Computed values

Calculations on trigonal ZrHfCN (P3m1) (2 + 2 superlattice) with r2SCAN yield an average DOS within approximately ±0.4 eV of the Fermi level of 0.231 states/eV per atom.
With MACE-MPA-0 (machine-learned potential), we obtain for cubic CoWTa2 (Fm-3m) a bulk elastic modulus of 250 GPa.
With PBE+D3(BJ), we obtain for a 2D slab of MoS2 an IP of 5.92 eV.
Calculations on orthorhombic ordered Hf0.25Zr0.75C (Cmmm) with rSCAN (remark: doubtful: it includes the strain energy of another functional's geometry) yield a formation enthalpy of -1.10 eV atom⁻¹.
Calculations on Ta2SnPbS4 (P-6m2) (2 + 2 superlattice) with PBE yield a computed electronic band gap of 0.00 eV.
With WC, we obtain for monoclinic ordered ZrTa0.5Nb0.5N2 (P2_1/m) (2 + 2 superlattice) a computed electronic band gap of 0.00 eV.
Calculations on tetragonal AgNaCl2 (P4/nmm) (2 + 2 superlattice) with PBE yield an average electron effective mass of 0.36 m₀.
With RPBE, we obtain for tetragonal CoRhCrMn (P4/mmm) (2 + 2 superlattice) a magnetization M of 1.76 Bohr magnetons per atom.
With PBE, we obtain for PbZrO3 (P4mm) an average electron effective mass of 0.33 m₀.
Calculations on hexagonal ordered W0.5Mo0.5Se2 (P-6m2) with GW (G0W0 from PBE) (remark: doubtful) yield a computed electronic band gap of 1.10 eV. When W0.5Mo0.5Se2 (monolayer, P63/mmc) is measured, the optical gap is 1.63 eV (monolayer, 12 K, photoluminescence).
With SevenNet-0+D3(BJ) (machine-learned potential), we obtain for trigonal ordered Al0.5Ga0.5As (P3m1) (4 + 4 superlattice) a volume per atom of 22.9 Å^3/atom.
Calculations on monoclinic ordered TiS0.5SeTe0.5 (Pm) with LDA yield a volume per atom of 21.6 Å^3/atom.
Calculations on monoclinic ordered PtSSe0.5Te0.5 (Pm) with PBE (remark: doubtful: it includes the strain energy of another functional's geometry) yield a formation enthalpy of -0.30 eV atom⁻¹.
Calculations on tetragonal ordered Al0.5Ga0.5P (P-4m2) (3 + 3 superlattice) with PBEsol+D3(BJ) yield a hole effective mass m_h* harmonically averaged over directions of 0.287 m₀.
Calculations on a 2D slab of MoSSe (two layers, parallel, Se over S) with LDA yield a computed E_g (direct) of 1.043 eV.
Calculations on GaAlNAs (P3m1) with PBE yield a volume per atom of 17.1 Å^3/atom.